GeO$_8$WY$_2$ (space group I$\bar{4}$) by r²SCAN -> strongest Raman line 911 cm-1, strongest Raman line percent of area 40, strongest Raman line efficiency 440 ×10⁻⁹ per cm per sr, total Raman efficiency 1100 ×10⁻⁹ per cm per sr, mean electronic permittivity 4.19
ordered CuAlTe$_{0.5}$Se$_{1.5}$ (space group C2) by r²SCAN -> strongest Raman line 172 cm-1, strongest Raman line percent of area 38, strongest Raman line efficiency 1800 ×10⁻⁹ per cm per sr, total Raman efficiency 4700 ×10⁻⁹ per cm per sr, mean electronic permittivity 7.42
AsBaCaMgP (space group Cmc2$_1$) by r2SCAN+rVV10 and r2SCAN -> strongest Raman line 308 cm-1, strongest Raman line percent of area 17, strongest Raman line efficiency 550 ×10⁻⁹ per cm per sr, total Raman efficiency 3200 ×10⁻⁹ per cm per sr, mean electronic permittivity 7.78
NbOBr2 (space group C2) by r2SCAN+rVV10 and r2SCAN -> strongest Raman line 508 cm-1, strongest Raman line percent of area 30, strongest Raman line efficiency 2600 ×10⁻⁹ per cm per sr, total Raman efficiency 8600 ×10⁻⁹ per cm per sr, mean electronic permittivity 5.43
AlB$_4$BiGa$_2$O$_{12}$ (space group C2) by r²SCAN -> strongest Raman line 643 cm-1, strongest Raman line percent of area 19, strongest Raman line efficiency 17 ×10⁻⁹ per cm per sr, total Raman efficiency 94 ×10⁻⁹ per cm per sr, mean electronic permittivity 3.63
CaO$_4$Se (space group Cmce) by r²SCAN -> strongest Raman line 868 cm-1, strongest Raman line percent of area 42, strongest Raman line efficiency 190 ×10⁻⁹ per cm per sr, total Raman efficiency 460 ×10⁻⁹ per cm per sr, mean electronic permittivity 2.84
AgCsN$_2$O$_6$ (space group C2/m) by r²SCAN -> strongest Raman line 102 cm-1, strongest Raman line percent of area 44, strongest Raman line efficiency 240 ×10⁻⁹ per cm per sr, total Raman efficiency 540 ×10⁻⁹ per cm per sr, mean electronic permittivity 2.59
Heusler Co$_2$GeTi by r²SCAN -> strongest Raman line 227 cm-1
Ba$_3$F$_2$In$_2$O$_5$ (space group I4/mmm) by r²SCAN -> strongest Raman line 121 cm-1, strongest Raman line percent of area 44, strongest Raman line efficiency 81 ×10⁻⁹ per cm per sr, total Raman efficiency 180 ×10⁻⁹ per cm per sr, mean electronic permittivity 3.59
NdO$_4$Sb (space group P2$_1$/c) by r²SCAN -> strongest Raman line 720 cm-1, strongest Raman line percent of area 22, strongest Raman line efficiency 150 ×10⁻⁹ per cm per sr, total Raman efficiency 660 ×10⁻⁹ per cm per sr, mean electronic permittivity 4.14
CCaFKO$_3$ (space group P$\bar{6}$m2) by r²SCAN -> strongest Raman line 149 cm-1, strongest Raman line percent of area 62, strongest Raman line efficiency 66 ×10⁻⁹ per cm per sr, total Raman efficiency 110 ×10⁻⁹ per cm per sr, mean electronic permittivity 2.33
CaN$_2$OW (space group P1) by r²SCAN -> strongest Raman line 840 cm-1, strongest Raman line percent of area 8, strongest Raman line efficiency 6800 ×10⁻⁹ per cm per sr, total Raman efficiency 86000 ×10⁻⁹ per cm per sr, mean electronic permittivity 8.79
hexagonal BiO$_4$P (space group P3$_1$21) by r²SCAN -> strongest Raman line 206 cm-1, strongest Raman line percent of area 28, strongest Raman line efficiency 190 ×10⁻⁹ per cm per sr, total Raman efficiency 670 ×10⁻⁹ per cm per sr, mean electronic permittivity 3.41
orthorhombic GaPSe2S2 (space group P222, no. 16) by r2SCAN+rVV10 and r2SCAN -> strongest Raman line 239 cm-1, strongest Raman line percent of area 27, strongest Raman line efficiency 1100 ×10⁻⁹ per cm per sr, total Raman efficiency 4200 ×10⁻⁹ per cm per sr, mean electronic permittivity 4.76
AlAsS$_4$ (space group I222) by r2SCAN+rVV10 and r2SCAN -> strongest Raman line 396 cm-1, strongest Raman line percent of area 57, strongest Raman line efficiency 2000 ×10⁻⁹ per cm per sr, total Raman efficiency 3600 ×10⁻⁹ per cm per sr, mean electronic permittivity 4.28
ordered AgTe$_{0.5}$Se$_{0.5}$S (space group Cc) by r2SCAN+rVV10 and r2SCAN -> strongest Raman line 334 cm-1, strongest Raman line percent of area 26, strongest Raman line efficiency 26000 ×10⁻⁹ per cm per sr, total Raman efficiency 100000 ×10⁻⁹ per cm per sr, mean electronic permittivity 9.76
AlGeLi$_3$O$_5$ (space group Pna2$_1$) by r²SCAN -> strongest Raman line 505 cm-1, strongest Raman line percent of area 14, strongest Raman line efficiency 21 ×10⁻⁹ per cm per sr, total Raman efficiency 150 ×10⁻⁹ per cm per sr, mean electronic permittivity 2.77
Ag3Ge5P6 (space group I-43m) by r²SCAN -> strongest Raman line 123 cm-1, strongest Raman line percent of area 34, strongest Raman line efficiency 14000 ×10⁻⁹ per cm per sr, total Raman efficiency 40000 ×10⁻⁹ per cm per sr, mean electronic permittivity 15.73
C$_3$Lu$_2$N$_6$ (space group R32) by r²SCAN -> strongest Raman line 172 cm-1, strongest Raman line percent of area 26, strongest Raman line efficiency 240 ×10⁻⁹ per cm per sr, total Raman efficiency 920 ×10⁻⁹ per cm per sr, mean electronic permittivity 3.65
Bi$_{12}$O$_{20}$Si (space group I23) by r²SCAN -> strongest Raman line 332 cm-1, strongest Raman line percent of area 20, strongest Raman line efficiency 620 ×10⁻⁹ per cm per sr, total Raman efficiency 3100 ×10⁻⁹ per cm per sr, mean electronic permittivity 5.63; vs experiment: electronic permittivity = 5.7 (long-wavelength limit of the refractive index squared)
AuCl (space group I4$_1$/amd) by r2SCAN+rVV10 and r2SCAN -> strongest Raman line 293 cm-1, strongest Raman line percent of area 88, strongest Raman line efficiency 860 ×10⁻⁹ per cm per sr, total Raman efficiency 980 ×10⁻⁹ per cm per sr, mean electronic permittivity 5.24
ordered Ga$_{0.25}$Al$_{0.75}$Sb (space group P$\bar{4}$3m) by r2SCAN+rVV10 and r2SCAN -> strongest Raman line 207 cm-1, strongest Raman line percent of area 32, strongest Raman line efficiency 2100 ×10⁻⁹ per cm per sr, total Raman efficiency 6600 ×10⁻⁹ per cm per sr, mean electronic permittivity 11.19
GaInMg$_3$O$_6$ (space group R3m) by r²SCAN -> strongest Raman line 626 cm-1, strongest Raman line percent of area 24, strongest Raman line efficiency 19 ×10⁻⁹ per cm per sr, total Raman efficiency 79 ×10⁻⁹ per cm per sr, mean electronic permittivity 3.33
Na$_2$O$_8$Si$_3$Zn (space group P2$_1$) by r²SCAN -> strongest Raman line 612 cm-1, strongest Raman line percent of area 15, strongest Raman line efficiency 14 ×10⁻⁹ per cm per sr, total Raman efficiency 90 ×10⁻⁹ per cm per sr, mean electronic permittivity 2.48
K2CaZr(C2O4)4·8H2O (space group I-4) by r2SCAN+rVV10 and r2SCAN -> strongest Raman line 3380 cm-1, strongest Raman line percent of area 13, strongest Raman line efficiency 45 ×10⁻⁹ per cm per sr, total Raman efficiency 340 ×10⁻⁹ per cm per sr, mean electronic permittivity 2.40
Ca2ZrSnO6 (space group R3) by r²SCAN -> strongest Raman line 532 cm-1, strongest Raman line percent of area 18, strongest Raman line efficiency 43 ×10⁻⁹ per cm per sr, total Raman efficiency 240 ×10⁻⁹ per cm per sr, mean electronic permittivity 3.96
SnP2O7 (space group P-1) by r²SCAN -> strongest Raman line 309 cm-1, strongest Raman line percent of area 22, strongest Raman line efficiency 49 ×10⁻⁹ per cm per sr, total Raman efficiency 230 ×10⁻⁹ per cm per sr, mean electronic permittivity 2.59
Mg3Sb2 (space group P-3m1) by r2SCAN+rVV10 and r2SCAN -> strongest Raman line 123 cm-1, strongest Raman line percent of area 60, strongest Raman line efficiency 7000 ×10⁻⁹ per cm per sr, total Raman efficiency 12000 ×10⁻⁹ per cm per sr, mean electronic permittivity 11.26
ordered BeGeAs$_{0.5}$P$_{1.5}$ (space group C2) by r²SCAN -> strongest Raman line 263 cm-1, strongest Raman line percent of area 19, strongest Raman line efficiency 2800 ×10⁻⁹ per cm per sr, total Raman efficiency 15000 ×10⁻⁹ per cm per sr, mean electronic permittivity 9.96
AgAlS$_2$ (space group P3m1) by r²SCAN -> strongest Raman line 177 cm-1, strongest Raman line percent of area 53, strongest Raman line efficiency 400 ×10⁻⁹ per cm per sr, total Raman efficiency 750 ×10⁻⁹ per cm per sr, mean electronic permittivity 6.81
O$_5$SiY$_2$ (space group Pnma) by r²SCAN -> strongest Raman line 429 cm-1, strongest Raman line percent of area 13, strongest Raman line efficiency 20 ×10⁻⁹ per cm per sr, total Raman efficiency 150 ×10⁻⁹ per cm per sr, mean electronic permittivity 3.53; vs experiment: O5SiY2 (C2/c): electronic permittivity = 3.11 (least principal value, infrared generalized ellipsometry)
Sr2LaBiO6 (space group P21/c) by r²SCAN -> strongest Raman line 625 cm-1, strongest Raman line percent of area 60, strongest Raman line efficiency 1200 ×10⁻⁹ per cm per sr, total Raman efficiency 2000 ×10⁻⁹ per cm per sr, mean electronic permittivity 4.24